Calculated properties

β-silicon nitride by HSE06 hybrid DFT → computed band-gap energy 5.71 eV [measured: Si3N4 (amorphous): band gap = 5.0 eV (approximate value)]
S2Se2SnTa in P3m1, -2.4% biaxial strain parallel to (0001) by PBE+D3(BJ) → unit-cell edge length a 3.491 Å, unit-cell parameter c 12.02 Å, density ρ 6.831 g/cc, average nearest-neighbor distance 2.550 Å, shortest center-to-vertex distance in the Sn coordination polyhedron 2.538 Å, longest center-to-vertex distance in the Sn coordination polyhedron 2.642 Å
δ′-niobium nitride by MACE-MPA-0 (machine-learned potential) (remark: without LO-TO splitting) → ω_max(Γ) 613 cm⁻¹
CdIn2SnO6 in P-6m2 by r2SCAN meta-GGA → density ρ 6.721 g/cc, average nearest-neighbor distance 2.069 Å, unit-cell edge length a 3.557 Å, unit-cell parameter c 12.55 Å, average Sn-site bond length (5 nearest neighbors) 2.022 Å
C2HfSi in P63mc by PET-OMAD-S (machine-learned potential) → G_VRH 56.24 GPa, E_Hill 151.5 GPa, elastic modulus C11 270.9 GPa, elastic modulus C12 107.4 GPa, elastic modulus C13 103.1 GPa, elastic modulus C33 320.1 GPa
orthorhombic perovskite barium metaplumbate, ε_[100] = -1.5%, uniaxial by DFT (PBE) → E(ε) − E(0) 1.761 meV/atom, stress along the uniaxial loading direction (positive for tension) -2.196 GPa
SbAgSn2Al2 in P-6m2 by SCAN (remark: doubtful: the k-mesh, or the interpolation on it, may be too coarse) → mean density of states in a window of roughly ±0.2 eV centred on E_F 0.371 states/eV per atom
HfN4TiZr2 in Pmm2, +1.5% biaxial strain parallel to (001) by DFT (PBEsol) → mean density of states in a window of roughly ±0.2 eV centred on E_F 0.362 states/eV per atom, E(ε) − E(0) 7.961 meV/atom, mean in-plane stress (negative in compression) 7.671 GPa
AlInO3 in R3c by DFT (PBE) → lowest zone-centre optic mode frequency (negative when imaginary) 141.0 cm⁻¹
GeN2OSi in P21, +2.25% biaxial strain parallel to (100) by DFT (PBE) → longest center-to-vertex distance in the Si coordination polyhedron 1.755 Å, strain along the (100) plane normal -1.298 %
GeHf2O8Zr in P-4m2, at p = 1.5 GPa by DFT (PBE) → mean atomic volume 11.1 A^3/atom
BN in Fmm2, -0.75% biaxial strain in the (010) plane by DFT-LDA → mean atomic volume 8.7 A^3/atom [measured: unstrained BN (F-43m): volume = 5.91 Å³/atom (diffraction)]
HfO2SSn in P4/mmm, at p = 2 GPa by r2SCAN meta-GGA → mean atomic volume 16.8 A^3/atom
β-bismuth monoiodide in C2/m, ε_[100] = +2.25%, uniaxial by PET-OMat-S+D3(BJ) (machine-learned potential) → E(ε) − E(0) 0.794 meV/atom, stress along the uniaxial loading direction (positive for tension) 0.276 GPa
WTi2ReS8 in P-6m2, +1.6% biaxial strain in the (0001) plane by PBE+D3(BJ) (remark: doubtful: the cells may be in different spin or electronic states, so their differences needn't come from the stated change) → highest spin moment of any atom 0.056 Bohr magnetons, E(ε) − E(0) 5.651 meV/atom
cubic strontium titanate, +1% biaxial strain parallel to (001) by DFT (PBE) (remark: without LO-TO splitting) → ω_max(Γ) 508 cm⁻¹ [measured: unstrained SrTiO3 (cubic perovskite, Pm-3m): highest zone-centre phonon = 546 cm⁻¹ (earlier experimental reports)]